DFT results

| crystal | symmetry | system | functional | volume [Å³ per atom] | expt. |
|---|---|---|---|---|---|
| tetragonal Ga2Se2Te | No. 109 | [001] axis strained uniaxially by -1% | DFT (PBEsol) | 28 | unstrained Ga2Se2Te (I41md): volume 28.26 Å³/atom (diffraction) |
| monoclinic BaCuAuF6 | No. 5 | - | r2SCAN+D3(BJ) | 16 | - |
| monoclinic Ge2STe | No. 8 | - | WC | 23 | - |
| monoclinic CaLaAl2Si2 | No. 12 | - | r2SCAN meta-GGA | 23 | - |
| tetragonal SnGeO4 | No. 119 | ε_biax = +2% in the (001) plane | r2SCAN meta-GGA | 12 | - |
| tetragonal Ca8SnGeP2 | No. 139 | - | DFT-LDA | 28 | - |
| cubic Ca3NSb | No. 221 | under 4.5 GPa | DFT (PBEsol) | 21 | Ca3NSb (Pm-3m) at ambient pressure: volume 22.87 Å³/atom (diffraction) |
| tetragonal Ti2Co | No. 139 | under 4 GPa | r2SCAN+rVV10 | 14 | Ti2Co (Fd-3m) at ambient pressure: volume 12.70 Å³/atom (diffraction) |